DFT results

Compound	Symmetry	Case	Functional	Remark	Calculated minimum direct band gap [eV]	experimental value
In2O3	R-3	+0.75% shear strain between [11-20] and [1-100]	DD-r²SCANH	-	3.709	unstrained In2O3 (bixbyite, Ia-3): optical gap = 3.71 eV
SrZn2N2 (strontium zinc nitride)	P-3m1	-	DFT (PBEsol)	-	0.569	band gap = 1.6 eV (powder)
Ba2ZrPdO6	Fm-3m	-	DD-RSH-CAM	-	3.612	-
HfZrTiS6	Cm	-1.2% uniaxial strain along [010]	rVV10	-	0.416	-
B4CO4	I-4	at a pressure of 2.5 GPa	PBEsol+D3	-	5.634	-
B2NP	P3m1	+3% biaxial strain in the (11-20) plane, other dimensions held	MN15-L	-	0.744	-
HfZr3Se6Te2	P3m1	+1.5% biaxial strain in the (0001) plane	HSEsol	-	0.682	-
monoclinic HfO2	P21/c	at 6 GPa	HSE06 hybrid DFT	-	5.879	HfO2 (monoclinic, P21/c) at ambient pressure: smallest direct gap = 5.61 eV (powder, 300 K, diffuse reflectance)
Mg4SSe3	Pm-3m	+1.6% [110] uniaxial strain, lateral dimensions fixed	DFT (PBEsol)	-	1.769	-
TeO2 (tellurium dioxide)	C2	at a pressure of 4.5 GPa	HSE06 hybrid DFT	-	4.158	TeO2 (alpha-TeO2 (paratellurite), P41212) at ambient pressure: smallest direct gap = 3.79 eV (powder, diffuse reflectance spectroscopy)
B2ClBr5	Pm	at a pressure of 8 GPa	r2SCAN meta-GGA	-	3.524	-
SO3	P21/c	-	HSE06+D3(BJ)	-	7.846	-
AlSb (aluminum antimonide)	-	-1% axial strain in the [110] direction	DFT-LDA	-	1.224	unstrained AlSb (zincblende, F-43m): smallest direct gap = 2.22 eV
AgRhGeS4	Imma	-	HSE06 hybrid DFT	-	1.561	-
Cd3Zn2Se2Te3	R3m	-	DFT-LDA	doubtful: the gap is so narrow that the bands may be crossed or inverted	0.113	-
MgAl2S4 (magnesium thioaluminate)	R-3m	-	DD-r²SCANH	-	4.174	MgAl2S4 (Pnma): band gap = 4.33 eV (single crystal, 13 K, optical absorption)